First-principles data

Task: estimate the AMSET without the carriers' screening of phonons (r²SCAN's bands fitted to HSE06's, with spin-orbit coupling) result for tetragonal RbTlCu2O2 [P-4m2, No. 115] (temperature: 300, bands: hse06, carriers: holes, doping: 19).
Answer: Seebeck coefficient with 10¹⁹ holes per cm³ at 300 K by AMSET 414 μV/K, peak power factor with holes at 300 K by AMSET 2.9 μW/(cm K²), peak power factor with holes at 300 K by AMSET along the best axis 3.7 μW/(cm K²), ratio of the best axis's peak power factor with holes at 300 K by AMSET to the worst axis's at that doping 3.3 and peak figure of merit with holes at 300 K for an assumed lattice 0.08

Task: estimate the r²SCAN result for tetragonal LiBe4 [I4/m, No. 87].
Answer: magnetic moment 0.00 μB per atom

Task: estimate the r²SCAN with the gap of HSE06, with independent particles result for cubic Li3Lu3Te2O12 [Ia-3d, No. 230].
Answer: highest principal long-wave refractive index 1.88 and energy of the single oscillator that stands for its dispersion 11.2 eV

Q: What does r²SCAN give for La4NdO3 [P63/mmc]?
A: The mean ε2 of the transitions between bands from 800 to 2500 nm is 38.0, the mean absorption of a small sphere in water from 700 to 1350 nm is 8.2 μm² per μm³ and the mean absorption of a small sphere in water from 400 to 700 nm is 33.9 μm² per μm³.

Q: What does r²SCAN+D4 give for the trigonal Hg9Al2Ge4F24(10-11) surface [P-3, No. 147] (remark: perhaps lowered by a distortion)?
A: The surface energy is 0.35 J/m².

Q: What does r²SCAN+rVV10 give for the orthorhombic HfIrAs(110) surface [Pnma, No. 62]?
A: The surface energy is 1.77 J/m².

Q: What does r²SCAN give for monoclinic As2SeS2 [P2_1/c, No. 14]?
A: The electronic permittivity by r2SCAN is 7.69.

Task: estimate the r²SCAN result for hexagonal Zr3Nb2Sb3 [P6_3/mcm, No. 193].
Answer: formation energy -0.58 eV per atom

Q: What does r²SCAN give for tetragonal Ti2NbWC4 [I-4m2, No. 119]?
A: The shear modulus is 226 GPa and the Young's modulus is 546 GPa.

Q: What does r²SCAN give for the monoclinic Ac2Ge2O7(10-1) surface [P2_1/c, No. 14]?
A: The surface energy is 0.76 J/m².

Q: What does r²SCAN give for the tetragonal LuMgAu2Sn2(211) surface [P-4m2, No. 115]?
A: The surface energy is 1.18 J/m².

Task: estimate the TASK result for trigonal ordered Ge0.125Si0.875C [P-3m1, No. 164].
Answer: calculated excess of the least direct gap over the band gap in TASK 1.62 eV

Task: estimate the HSE result for Tl4PbTe3 [I4/mcm].
Answer: calculated least direct gap 0.37 eV
In experiments on it, the band gap is 0.19 eV (tetragonal, single crystal, ellipsometry / UV-vis diffuse reflectance).

Task: estimate the r²SCAN+rVV10 result for monoclinic BeCdAs4 [Pc, No. 7].
Answer: formation energy -0.11 eV per atom

Q: What does r²SCAN give for monoclinic IrPtP4 [P2_1/c, No. 14]?
A: The shear modulus is 133 GPa and the Young's modulus is 325 GPa.

Task: estimate the r²SCAN+rVV10 result for Sc3SbTe2 [Cmcm].
Answer: magnetic moment 0.00 μB per atom

Task: estimate the r²SCAN+DMFT at 600 K with a fixed double counting, paramagnetic, with an assumed rate for phonons result for Mg2Fe3Si3N8 [C2] (double counting: fixed, bands: r2scan, kelvin: 600).
Answer: resistivity at 600 K by DMFT 3024 μΩ cm and paramagnet's Seebeck coefficient at 600 K by DMFT -4 μV/K

Task: estimate the r²SCAN result for LaLu(BO3)2 [P-1].
Answer: calculated least direct gap 4.96 eV

Q: What does r²SCAN give for tetragonal Li3MgPd2H12 [P-4m2, No. 115]?
A: The formation energy is -0.19 eV per atom.

Task: estimate the r²SCAN+rVV10 result for NbV3O4(AsO4)4 [P4] (temperature: 300).
Answer: lattice thermal conductivity along c at 300 K by the Boltzmann equation in r2SCAN 3.24 W/(m K)

Q: What does r²SCAN give for hexagonal La2Zn6Ge3 [P-62m, No. 189]?
A: The volume is 19.2 Å³ per atom.
When it is measured, the volume is 19.41 Å³/atom (diffraction).

Q: What does r²SCAN+U give for orthorhombic ZnFe2O3 [F222, No. 22]?
A: The magnetic moment is 0.00 μB per atom.

Q: What does DD-r²SCANH with spin-orbit coupling give for trigonal NaThAgAs2 [P-3m1, No. 164]?
A: The calculated band gap is 1.54 eV.

Task: estimate the r²SCAN result for cubic ReRh3Be16Al4 [P-43m, No. 215].
Answer: phonon-limited resistivity at 300 K along the best direction in r2SCAN 31.37 μΩ cm, ratio of the highest to the lowest resistivity by direction in r2SCAN 1.00, phonon-limited resistivity at 77 K by Ziman's formula in r2SCAN 1.77 μΩ cm, rise of the phonon-limited resistivity with temperature at 300 K 0.518 % per K, Drude lifetime of the electrons at 300 K in r2SCAN 18.9 fs and plasma energy in r2SCAN 2.87 eV

Task: estimate the r²SCAN result for Mg4HgSiB4 [P-6m2].
Answer: shear modulus 61 GPa and Young's modulus 153 GPa

Task: estimate the r²SCAN result for LiNi3 [Pm-3m].
Answer: formation energy 0.07 eV per atom

Q: What does an optimally tuned hybrid (PBE-based, with a spin-orbit correction) give for KCaWReO8 [P2/c]?
A: The calculated excess of the least direct gap over the band gap, by the optimally tuned hybrid is 0.00 eV.

Q: What does r²SCAN give for tetragonal La5Bi2O6 [I4/mmm, No. 139]?
A: The contrast of the reflectance between polarisations at 633 nm is 24 points, the mean ε2 of the transitions between bands from 800 to 2500 nm is 1.1, the mean absorption of a small sphere in water from 700 to 1350 nm is 29.9 μm² per μm³ and the mean absorption of a small sphere in water from 400 to 700 nm is 6.0 μm² per μm³.

Q: What does r²SCAN give for orthorhombic BaSrSi [Pnma, No. 62]?
A: The bulk modulus is 29 GPa.

Q: What does r²SCAN give for the orthorhombic W2Si3O12(111) surface [Pbcn, No. 60]?
A: The surface energy is 1.50 J/m².

Task: estimate the r²SCAN+U result for HgNiPtO4 [P4122].
Answer: calculated least direct gap 1.25 eV and calculated band gap with spin-orbit coupling 0.98 eV

Task: estimate the HSE result for tetragonal Mg2ZnV2O8 [I-4, No. 82].
Answer: volume 11.4 Å³ per atom